Calculated properties

When WNi2Pt2 [C2/m] is calculated with PBEsol, the volume is 13.2 Å³ per atom.
When Cd4Hg2Se2TeS3 [C2] is calculated with PET-MAD-S 1.6 (machine-learned potential), the volume is 28.3 Å³ per atom.
We ran optB88-vdW on YVN2 [R-3m] and found that its volume is 11.3 Å³ per atom.
We ran HSE06 on Ni3PdZn4As4 [P-43m] and found that its volume is 15.5 Å³ per atom.
When Al4PN2Sb [Pm] is calculated with vdW-DF3-opt1, the volume is 15.6 Å³ per atom.
We ran MACE-MPA-0 (machine-learned potential) on GeSi7 [P-43m] (-1.2% [111] uniaxial strain) and found that its volume is 20.6 Å³ per atom.
We ran r2SCAN+rVV10 on GeSi3 [P2/m] (-1.5% biaxial strain in the (010) plane) and found that its volume is 20.1 Å³ per atom.
When CuAu-ordered GaAlN2 [P-4m2] (at 12 GPa) is calculated with PET-OMat-S (machine-learned potential), the volume is 10.6 Å³ per atom.
We ran N12 on pyrite-type SiN2 (-1% [111] uniaxial strain) and found that its volume is 7.0 Å³ per atom.
We ran r2SCAN on Hg5SeTe4 [R3m] and found that its volume is 34.3 Å³ per atom.
When BaAu2O2 [I4_1/amd] is calculated with LDA, the volume is 18.1 Å³ per atom.
We ran HSE06 on antiperovskite Sc3InN [Pm-3m] (-3.6% uniaxial strain along [110]) and found that its volume is 17.2 Å³ per atom. Experimentally, unstrained Sc3InN (Pm-3m) has a volume of 17.60 Å³/atom (diffraction).